Calculated properties

compound, symmetry, system, functional, result, observed
CdSnO2, "P4mm, #99", -, DFT-LDA, cell volume per atom 16.1 Å^3/atom, -
ordered MgS0.8Se0.2, "R3m, #160", -, PET-MAD-S 1.6 (machine-learned potential), "c44 17.31 GPa; Poisson's ratio from the Hill-averaged bulk and shear moduli 0.341; polycrystalline longitudinal sound velocity 5.922 km s⁻¹; speed of sound (shear waves, polycrystal) 2.909 km s⁻¹; θ_D^el 340.1 K", -
BaCaYBiO6, "F-43m, #216", on the lattice of BaCaYSbO6, HSE06@PBE, computed minimum direct band gap 4.420 eV, -
W, Im-3m, -, PET-OMat-S (machine-learned potential), cell volume per atom 16.2 Å^3/atom, volume = 15.85 Å³/atom (diffraction)
Cu2InAlO4, "P-3m1, #164", -, GGA-PBEsol, computed energy gap 0.72 eV, -
ordered Sn0.125Si0.875, "Pm, #6", -, PET-OMat-S (machine-learned potential), shear modulus (VRH average) 49.97 GPa; polycrystalline Young's modulus (Hill) 123.2 GPa, -
PtAuCuAl, Pmmm, at 9 GPa, GGA-PBEsol, N(E) within ~0.2 eV of E_F 0.346 states/eV per atom, -
rutile HfO2, P42/mnm, +2.4% biaxial strain in the (001) plane, HSE06@PBE, computed minimum direct band gap 5.590 eV, "unstrained HfO2 (monoclinic, P21/c): smallest direct gap = 5.61 eV (powder, 300 K, diffuse reflectance)"